Formula; Space group; System; Method; Remark; Ionization energy [eV]; measured
ordered HfS1.5Se0.5; Pm, no. 6; sheet, thickness 1 layer; rVV10; -; 6.15; -
tetragonal antiperovskite Li2HOCl; -; sheet, 2-layer; DFT (LDA); doubtful; 8.70; -
Ba2YTaO6; I4/m; (100) surface, 8.9 Å film; hybrid DFT (HSE06); -; 6.44; -
aluminum tetraoxycarbide; Cmc21, no. 36; (010) facet, d_slab = 8.6 Å; rSCAN; -; 5.78; -
KInS; Cmcm; (001) surface, 9.0 Å film; DFT (PBEsol); -; 3.85; -
Mg2ZnO3; Cmc21; (100) surface, 14.7 Å film; SCAN; -; 5.69; -
ordered PtS1.5Se0.5; -; tellurium-on-sulfur substitution (site 1 of 3) in a sheet, with 16.7% tellurium; hybrid DFT (HSE06); doubtful; 5.93; -
Cs3F2Cl; P-3m1, no. 164; (10-10) facet, d_slab = 3.8 Å; r2SCAN+rVV10; -; 5.11; -
GeSc2Te4; I-4m2; (100) surface, 8.7 Å film; DFT (r2SCAN); -; 4.85; -
tin(II) chloride; C2/m, no. 12; sheet, thickness 1 layer; DFT (r2SCAN); doubtful: the cells may differ in a second way, such as a distortion that only some of them made, so their differences needn't come from the stated change; 6.50; SnCl2 (Pnma): ionisation energy 6.6 eV (film, UPS)
In5GaSb6; C2, no. 5; (100) facet, d_slab = 6.8 Å; r2SCAN+D4; -; 4.78; -
BiGaO3; P21/c, no. 14; (001) facet, d_slab = 3.8 Å; r2SCAN+rVV10; -; 6.20; -
Li3SbNi2O6; C2/m, no. 12; (010) facet, d_slab = 13.4 Å; LDA+U; -; 5.53; -
BaGdO3; R-3c; (10-10) surface, 7.1 Å film; DFT (PBEsol); -; 4.85; -
antimony oxysulfide; Cmc21, no. 36; (110) facet, d_slab = 3.7 Å; HSEsol; -; 6.19; -
GaB3N3P; P3m1; (11-20) surface, 5.8 Å film; DFT (PBEsol); -; 4.89; -
CsPdCl3; Ibam, no. 72; (110) facet, d_slab = 8.3 Å; DFT (r2SCAN); -; 5.88; -
HgGeSe; P21/m; (010) surface, 4.0 Å film; HISS+SOC; -; 5.26; -
GaAl2P3; P31m; (10-10) surface, 17.3 Å film; HSEsol; -; 6.03; -
NaCd2InS4; I-42m, no. 121; (100) facet, d_slab = 6.0 Å; DFT (PBEsol); -; 5.58; -
SnFBr; P21/m, no. 11; sheet, thickness 1 layer; DFT (LDA); doubtful: the cells may differ in a second way, such as a distortion that only some of them made, so their differences needn't come from the stated change; 6.12; -
Sc2MoO6; P42/mnm, no. 136; (001) facet, d_slab = 9.3 Å; DFT (PBEsol); -; 4.71; -
ZrS2; -; Se substituting for S in a sheet, 2.08% Se; MS0; -; 6.79; -
B4CO4; I-4, no. 82; (110) facet, d_slab = 16.1 Å; r2SCAN+D4; -; 7.22; -